B2 osmium monosilicide was studied in r²SCAN, where its volume equals 13 Å³/atom. As measured, OsSi (P213) has a volume of 13.22 Å³/atom (diffraction). ordered Sr0.25Ca0.75O (#221) was studied in r²SCAN, where its volume equals 15 Å³/atom. Mg2Ga (#190) was studied in r²SCAN, where its volume equals 20 Å³/atom. As measured, Mg2Ga (P-62c) has a volume of 20.15 Å³/atom (diffraction). Within r²SCAN, MgTi3N (#221) is found to have a volume of 15 Å³/atom. SrLaAlO4 (P212121) was studied in HSE, where its volume equals 14 Å³/atom. Within r²SCAN, calcium pyrovanadate (#2) is found to have a volume of 13 Å³/atom. Sc3MgRh4 (R-3m) was studied in r²SCAN, where its volume equals 16 Å³/atom. L21 Ni2FeGa was studied in r²SCAN, where its volume equals 12 Å³/atom. Within r²SCAN, VCrAlC (P-3m1) is found to have a volume of 12 Å³/atom. Within r2SCAN+rVV10, HgCd2Te3 (Cmc21) is found to have a volume of 35 Å³/atom. chalcopyrite copper gallium ditelluride was studied in r2SCAN+rVV10, where its volume equals 27 Å³/atom. Within r2SCAN+rVV10, BeCdSn2As4 (#121) is found to have a volume of 25 Å³/atom.